First-principles data

ZnGeP2 [Fdd2] by HSE06 → unit-cell parameter a 7.739 Å, lattice parameter b 7.734 Å, cell length c 10.73 Å, volumetric mass density 4.137 g/cc, average nearest-neighbor distance 2.341 Å [lab value: ZnGeP2 (chalcopyrite, I-42d): density = 4.18 g/cm³ (298 K, X-ray)]
ordered LaCd0.5Zn0.5PO [P-4m2] by HSE06 → formation energy per atom -1.96 eV per atom
C14H16Cl2N2O6 [P-1], pressurized to 0.5 GPa by rVV10 → calculated bandgap energy 1.38 eV
TiMnCoGa [F-43m], (001)-plane biaxial strain: -0.8% by PBEsol → average volume per atom 12.0 A^3/atom
MgAlSc8Cd2Zn4 [P2/m] by PBEsol → formation energy per atom -0.32 eV per atom
IrRuZnGa [F-43m] by PBEsol+DMFT → largest persistent d-electron local moment in the paramagnet 0.207 Bohr magnetons, largest instantaneous d-shell magnetic moment 1.438 Bohr magnetons, mass enhancement factor 1.169
orthorhombic KNbO3, pressurized to 7.5 GPa by AM05 → average volume per atom 12.3 A^3/atom [lab value: KNbO3 (Amm2) at ambient pressure: volume = 12.94 Å³/atom (diffraction)]
Rb4HfTe4 [I-42m] by PBEsol → electron effective mass m* 0.67 mₑ
NiCo5Ge3 [P63/mcm], pressurized to 6 GPa by MS-B86bl → net magnetic moment μ 0.26 μ_B/atom
Sc2Ni9Ga [P4/mmm], (001)-plane biaxial strain: -1.2% by MACE-MPA-0 (machine-learned potential) → E(ε) − E(0) 2.194 meV atom⁻¹, average in-plane normal stress (+ tensile, − compressive) -2.403 GPa
FeSCl7 [P1] by r2SCAN+D3(BJ) → volumetric mass density 2.383 g/cc, average nearest-neighbor distance 2.105 Å, unit-cell parameter a 6.217 Å, lattice parameter b 8.089 Å, cell length c 9.607 Å, average of the 3 shortest interatomic distances from the S site 2.003 Å
TiPdNi4 [F-43m], uniaxial strain ∥ [001]: -2.4% by r²SCAN → calculated bandgap energy 0.00 eV
AgZn2GaTe4 [I-42m] by r²SCAN → average volume per atom 29.6 A^3/atom
FeCoPd5 [R3m] by PET-OMat-S (machine-learned potential) (remark: without LO-TO splitting) → highest phonon wavenumber at q = 0 (without LO–TO splitting) 260 cm-1
Mn2Co3In [Cmmm], at the lattice parameters of Mn2Co3Al by optPBE-vdW → average DOS within approximately ±0.2 eV of the Fermi level 0.482 states/eV per atom, near-EF spin polarization 83.49 %, largest on-site spin moment 2.622 Bohr magnetons
Ta5Nb4 [I4/mmm], uniaxial strain ∥ [001]: +1.5% by PBEsol → average DOS within approximately ±0.2 eV of the Fermi level 1.368 states/eV per atom, E(ε) − E(0) 1.817 meV atom⁻¹, σ (uniaxial, tension positive) 2.356 GPa